| formula | space group | system | theory | remark | result | expt. |
|---|---|---|---|---|---|---|
| monoclinic intermetallic IrPt3Pb4(012) surface | P21/m | - | r2SCAN | - | E_vac − EF 4.2 eV | - |
| rhombohedral cesium gold telluride CsAuTe | R-3 | - | r2SCAN+rVV10 | - | volume 42 Å^3/atom | CsAuTe (Pmma): volume 39.55 Å³/atom (diffraction) |
| Y3Ge5Br | Cmcm | - | r2SCAN+rVV10 | - | volume 22 Å^3/atom | - |
| realgar (As4S4) | P21/c | - | r2SCAN+rVV10 | - | shear modulus μ 9 GPa; Young's modulus (Y) 22 GPa | - |
| cubic scandium aluminum fluoride ScAlF6 | Fm-3m | - | PBE0 | - | magnetic moment per atom 0.0 μB/atom | - |
| tetragonal lanthanum vanadium oxide LaVO4 | I41/a | - | r2SCAN | - | shear modulus μ 48 GPa; Young's modulus (Y) 129 GPa | - |
| LiSbO2 | C2/c | (010) surface | r2SCAN+rVV10 | - | electron affinity at the semilocal level 3.04 eV; depth of the valence band maximum below the vacuum level in semilocal DFT 5.22 eV | - |
| rhombohedral lithium tin telluride LiSn2Te3 | R-3m | - | r2SCAN+rVV10 | - | magnetic moment per atom 0.0 μB/atom | - |
| monoclinic TlBa2LaHf4O12 | Pm | - | r2SCAN | - | volume 14 Å^3/atom | - |
| cubic Laves phase LaIr2 | - | - | r2SCAN | - | enthalpy of formation -0.8 eV per atom | - |
| Ta3Sn2C2 | P63/mmc | (0001) surface | r2SCAN | - | surface energy γ 0.1 J/m^2 | - |
| BaSc8Sn2Te8 | P2/m | - | r2SCAN | - | volume 29 Å^3/atom | - |
| orthorhombic Li2SiTe2Se | Cmc21 | - | r2SCAN | - | enthalpy of formation -0.7 eV per atom | - |
| AgSO4 | Pnma | - | r2SCAN | - | volume 13 Å^3/atom | - |
| rhombohedral strontium silver phosphide Sr2AgP | R-3m | - | r2SCAN | - | magnetic moment per atom 0.0 μB/atom | - |
| trigonal Al2SiS2 | P-3m1 | - | QSGW | - | smallest direct gap from quasiparticle self-consistent GW 2.78 eV | - |
| Bi2B3Br3 | P1 | (102) surface | r2SCAN+rVV10 | perhaps lowered by a distortion | surface energy γ 0.2 J/m^2 | - |
| monoclinic Ag2Ge13O24 | P2/m | - | r2SCAN | - | volume 10 Å^3/atom | - |
| monoclinic tungsten beryllium boride W4BeB4(31-1) surface | C2/m | - | r2SCAN | - | surface energy γ 2.5 J/m^2 | - |
| K2YScSe4 | P2/m | - | HSE06 | - | calculated electronic band gap 2.5 eV | - |
| monoclinic scandium zirconium sulfide Sc4Zr9S24 | Cm | - | r2SCAN+rVV10 | - | incompressibility 40 GPa | - |
| tetragonal silver molybdenum oxide Ag4MoO5 | I-4 | - | r2SCAN+U | - | calculated minimum direct band gap 0.69 eV | - |
| PdTe2 | P-3m1 | - | r2SCAN+rVV10 | - | mass per unit volume 8.18 g/cm3; atomization energy per atom 3.50 eV per atom; density of states at the Fermi level 0.473 per eV per atom | density 8.3 g/cm³ (Cd(OH)2 (C6) type, single crystal, X-ray density) |
| C15 LaNi2 | Fd-3m | (210) surface, no spin | r2SCAN | - | surface energy γ 1.1 J/m^2 | - |